First-principles data

At the DFT-PBEsol level, ordered Si₀.₁₂₅Ge₀.₈₇₅ (No. 215) (ε_biax = -2% in the (110) plane) shows a V/N of 22 Å³ per atom.
At the PBEsol+U level, perovskite KNiF₃ (remark: not the ground state) shows a V/N of 13 Å³ per atom.
According to DFT-PBEsol, GaAl3N4 (P-43m) (-2% biaxial strain in the (001) plane) has a V/N of 10 Å³ per atom.
According to DFT (r2SCAN), TaP (No. 187) (ε_biax = +2.4% in the (0001) plane) has a V/N of 16 Å³ per atom.
At the MACE-MPA-0+D3(BJ) (machine-learned potential) level, InGaAl₄N₆ (No. 156) shows a V/N of 11 Å³ per atom.
According to r²SCAN+D3(BJ), Ga₂S₂Te (No. 109) (ε_biax = +2.4% in the (001) plane) has a V/N of 26 Å³ per atom.
According to PET-MAD-S 1.6 (machine-learned potential), Ge₂BiSb₃Te₈ (No. 160) (ε_biax = -0.5% in the (0001) plane) has a V/N of 30 Å³ per atom.
At the PET-OMAD-S (machine-learned potential) level, TiSi₂GeO₈ (No. 2) (at a pressure of 12 GPa) shows a V/N of 8 Å³ per atom.
According to PET-MAD-S 1.6 (machine-learned potential), ordered Sr₀.₅Ca₀.₅SnO₃ (No. 225) has a V/N of 13 Å³ per atom.
Experimentally, Sb2Se2Te (R3m) has a volume of 28.79 Å³/atom (diffraction). At the r²SCAN+rVV10 level, Sb₂Se₂Te (No. 166) shows a V/N of 29 Å³ per atom.
Experiment gives unstrained ScAl3C3 (P63/mmc) a volume of 11.68 Å³/atom (diffraction). At the DFT (r2SCAN) level, ScAl₃C₃ (No. 194) (ε_biax = +2.25% in the (0001) plane) shows a V/N of 12 Å³ per atom.
At the rev-vdW-DF2 level, Ti₃ReTe₈ (No. 187) (at a pressure of 0.5 GPa) shows a V/N of 26 Å³ per atom.
At the MS2 level, In3PAs2 (P3m1) shows a V/N of 27 Å³ per atom.
When GaAs (F-43m) is measured, the volume is 22.59 Å³/atom (diffraction). According to DFT (LDA), GaAs (No. 194) has a V/N of 18 Å³ per atom.
According to DFT-PBE, CdZnO2 (R-3m) has a V/N of 12 Å³ per atom.
When Zr3Ni3Sb4 (I-43d) at ambient pressure is measured, the volume is 18.60 Å³/atom (295 K, diffraction). According to DFT-PBEsol, Zr₃Ni₃Sb₄ (No. 220) (at a pressure of 2.5 GPa) has a V/N of 18 Å³ per atom.